Computed values

At the r2SCAN level, RuPt2AgCu4 (R-3m) shows a lattice parameter a of 4.244 Å, a unit-cell edge length c of 20.77 Å, a density of 13.12 g/cm3 and a ⟨dNN⟩ of 2.575 Å. At the PBEsol level, orthorhombic Ag2 Be1 Ge1 Se4 (Ama2) shows a density of states N(E) averaged over approximately EF ± 0.4 eV of 0.393 states/eV per atom and a total-energy difference E − E(ordered I-4) of 104.1 meV/atom. According to PBEsol, monoclinic C3 Nb1 Ta1 Ti2 (Cm) has a heat of formation of -0.81 eV per atom. At the r2SCAN level, cubic Ga2 Se1 Ti6 (Fm-3m) shows a heat of formation of -0.36 eV per atom. At the MACE-MPA-0 (machine-learned potential) level, rhombohedral As3 B5 P1 Sb1 (R3m) (+1% biaxial strain in the (0001) plane) shows an energy relative to the unstrained structure of 2.543 meV/atom and an average in-plane stress (σxx + σyy)/2 (tensile > 0) of 2.858 GPa. At the r2SCAN level, YPt2Ge2 (P4/nmm) (at 6 GPa) (remark: doubtful: the cell's symmetry or starting geometry may have kept it from a lower structure; without LO-TO splitting) shows a maximum zone-center phonon frequency (no LO-TO splitting) of 278 cm-1. At the LDA level, triclinic Al1 Ga2 In1 P1 Sb3 (P1) shows an average volume per atom of 27.2 Å³ per atom. According to LDA, BeCo2Si (P4/mmm) (remark: without LO-TO splitting) has a maximum zone-center phonon frequency (no LO-TO splitting) of 527 cm-1. According to PET-OMAD-S (machine-learned potential), tetragonal Pb4 S5 Zn1 (I4) has an average volume per atom of 24.0 Å³ per atom. At the r2SCAN level, TaWMoN3 (R3) (+0.75% uniaxial strain along [0001]) shows an average volume per atom of 10.3 Å³ per atom. According to PBEsol, monoclinic O6 Sr2 Ti1 Zr1 (C2/m) has a bulk modulus of 170 GPa. At the rVV10 level, monoclinic C4 Cl6 Ge2 O4 Ru1 (P21/c) (at 4 GPa) (remark: doubtful) shows a conduction-band effective mass of 3.24 m₀. At the PBEsol level, rhombohedral Hg1 K2 P2 Rb2 (R-3m) (remark: doubtful) shows an ε∞ (isotropic average) of 5.070 and an isotropically averaged refractive index n(λ → ∞) of 2.252. At the r2SCAN level, orthorhombic Co1 Mo1 Ru6 (Cmm2) (+0.8% uniaxial strain along [010]) shows a lattice parameter a of 5.399 Å, a lattice constant b of 8.574 Å, a unit-cell edge length c of 4.653 Å, a density of 11.74 g/cm3, a ⟨dNN⟩ of 2.627 Å and a smallest first-neighbour distance of ruthenium of 2.618 Å. At the DSH level, tetragonal CHN (I4mm) shows a calculated E_gap of 11.13 eV. At the TASK level, trigonal Ga4 Ge1 Se7 (P-3m1) shows a density of states N(E) averaged over approximately EF ± 0.4 eV of 0.119 states/eV per atom. According to HSE06, V2MoCrN4 (P-6m2) has a density of states N(E) averaged over approximately EF ± 0.2 eV of 0.341 states/eV per atom, a G_Hill of 269.5 GPa, a Young's modulus E in the Hill approximation of 653.7 GPa, a C11 of 673.4 GPa, a C12 of 195.9 GPa and a C13 of 199.9 GPa. At the SCAN+rVV10 level, orthorhombic Al3 Mo1 Ru4 (Fmmm) shows a density of states N(E) averaged over approximately EF ± 0.4 eV of 0.391 states/eV per atom. At the HSEsol level, CoRuCu10 (Pm) shows a calculated E_gap of 0.00 eV. At the PBEsol level, tetragonal Al1 In1 P2 (P-4m2) (+1% uniaxial strain along [001]) shows an ε(0) of 12.1. According to HISS, monoclinic In4 Pb1 Pd6 Sn1 (C2/m) has a calculated E_gap of 0.00 eV. According to r2SCAN, cubic N2 Y1 (Fm-3m) has an average volume per atom of 13.9 Å³ per atom. At the r2SCAN+D3(BJ)-ATM level, monoclinic C5H5BO4 (P21/c) (+2.4% biaxial strain in the (001) plane) shows a calculated E_gap of 2.81 eV. According to PBEsol, MgPbSSe (R3m) has a calculated direct band gap of 1.045 eV. At the HSE06 level, tetragonal La2 Nb2 O9 Pb1 (I4/mmm) shows an average volume per atom of 14.0 Å³ per atom. According to MACE-MPA-0 (machine-learned potential), monoclinic Ir1 Ni1 Pd2 Si4 (Pm) (remark: without LO-TO splitting) has a maximum zone-center phonon frequency (no LO-TO splitting) of 371 cm-1. At the optB88-vdW level, Pt3AgCu4 (Pmm2) (-3% uniaxial strain along [010]) shows a density of states N(E) averaged over approximately EF ± 0.2 eV of 0.467 states/eV per atom. According to SevenNet-l3i5+D3(BJ) (machine-learned potential), monoclinic C6HBr2N3O6 (C2) has an average volume per atom of 14.4 Å³ per atom. In experiments on it, the volume is 14.61 Å³/atom (296 K, diffraction). According to Stillinger-Weber (force field), rhombohedral Cd4 Hg1 Se2 Te3 (R3m) has a bulk modulus of 46 GPa. At the MACE-MPA-0 (machine-learned potential) level, tetragonal C4 Nb4 Ti1 (I4/m) (remark: without LO-TO splitting) shows a maximum zone-center phonon frequency (no LO-TO splitting) of 708 cm-1. According to MN12-L, MgCu4Sn-type MgYNi4 has a calculated E_gap of 0.00 eV. According to MS0, white tin (Sn) has a calculated E_gap of 0.00 eV. In the lab, Sn (I41/amd) shows a band gap of 0 eV (a metal, no gap).